Task: estimate the DFT (PBE) result for half-Heusler MnAuSb (remark: not the ground state).
Answer: theoretical density 9.269 g/cm^3, mean nearest-neighbour (NN) spacing 2.791 Å, a-axis length 6.445 Å and ⟨dNN⟩ (Au site, 8-fold coordination) 2.791 Å
As measured, MnAuSb (F-43m) has a = 6.374 Å (diffraction).

Task: estimate the DFT (PBEsol) result for ScAlN2 (I41/amd).
Answer: theoretical density 4.201 g/cm^3, mean nearest-neighbour (NN) spacing 2.038 Å, a-axis length 4.351 Å, length of lattice vector c 8.349 Å and shortest Al nearest-neighbor distance 1.992 Å

Task: estimate the PBE+D3(BJ) result for platinum disulfide (P-3m1).
Answer: theoretical density 8.318 g/cm^3, mean nearest-neighbour (NN) spacing 2.392 Å, a-axis length 3.579 Å, length of lattice vector c 4.664 Å and ⟨dNN⟩ (Pt site, 6-fold coordination) 2.392 Å
As measured, it has a density of 7.66 g/cm³ (298 K) and a = 3.543, c = 5.039 Å (Cd(OH)2 type, 293 K, X-ray powder diffraction).

Q: What does DFT (PBEsol) give for AgGaTe2 (Ama2)?
A: The theoretical density is 5.982 g/cm^3, the mean nearest-neighbour (NN) spacing is 2.641 Å, the a-axis length is 8.849 Å, the cell length b is 8.816 Å and the length of lattice vector c is 12.32 Å.
Experimentally, AgGaTe2 (chalcopyrite, I-42d) has a density of 6.08 g/cm³ (298 K).

Q: What does DFT (PBE) give for TiZrC2 (R-3m)?
A: The theoretical density is 5.816 g/cm^3, the mean nearest-neighbour (NN) spacing is 2.244 Å, the a-axis length is 3.212 Å, the length of lattice vector c is 15.64 Å and the ⟨dNN⟩ (Ti site, 6-fold coordination) is 2.220 Å.

Task: estimate the DFT (PBE) result for LaNi3Sn2 (P6/mmm).
Answer: theoretical density 8.098 g/cm^3, mean nearest-neighbour (NN) spacing 2.711 Å, a-axis length 5.722 Å, length of lattice vector c 3.995 Å and ⟨dNN⟩ (Ni site, 8-fold coordination) 2.726 Å

Q: What does DFT (PBEsol) give for Al5P3As2 (R3m)?
A: The theoretical density is 2.928 g/cm^3, the mean nearest-neighbour (NN) spacing is 2.390 Å, the a-axis length is 3.927 Å, the length of lattice vector c is 48.11 Å and the ⟨dNN⟩ (Al site, 4-fold coordination) is 2.405 Å.

Task: estimate the DFT (PBEsol) result for lanthanum tantalate (Cmmm).
Answer: theoretical density 7.279 g/cm^3, mean nearest-neighbour (NN) spacing 2.049 Å, a-axis length 7.232 Å, cell length b 7.412 Å, length of lattice vector c 3.267 Å and ⟨dNN⟩ (La site, 6-fold coordination) 2.374 Å

Task: estimate the r2SCAN meta-GGA result for zinc telluride (P6_3mc).
Answer: theoretical density 5.603 g/cm^3, mean nearest-neighbour (NN) spacing 2.646 Å, a-axis length 4.318 Å, length of lattice vector c 14.17 Å and ⟨dNN⟩ (Te site, 4-fold coordination) 2.648 Å
In experiments on ZnTe (cubic, F-43m), the density is 5.636 g/cm³ (single crystal, 298 K).

Task: estimate the DFT (PBEsol) result for Pd4GeSi3 (Pm).
Answer: theoretical density 8.109 g/cm^3, mean nearest-neighbour (NN) spacing 2.446 Å, a-axis length 5.643 Å, cell length b 3.446 Å, length of lattice vector c 6.135 Å and lattice angle β of the conventional cell 90.04 deg

Task: estimate the r2SCAN meta-GGA result for rock-salt NaBr (Fm-3m).
Answer: theoretical density 3.264 g/cm^3, mean nearest-neighbour (NN) spacing 2.969 Å, a-axis length 5.938 Å and ⟨dNN⟩ (Na site, 6-fold coordination) 2.969 Å
In the lab, NaBr (Fm-3m) shows a density of 3.2 g/cm³ (cubic, 298 K) and a = 5.962 Å.

Task: estimate the DFT (PBE) result for germanium dioxide (I-4m2).
Answer: theoretical density 3.295 g/cm^3, a-axis length 9.085 Å and length of lattice vector c 5.111 Å
In the lab, GeO2 (rutile structure, P42/mnm) shows a density of 6.279 g/cm³ (298 K).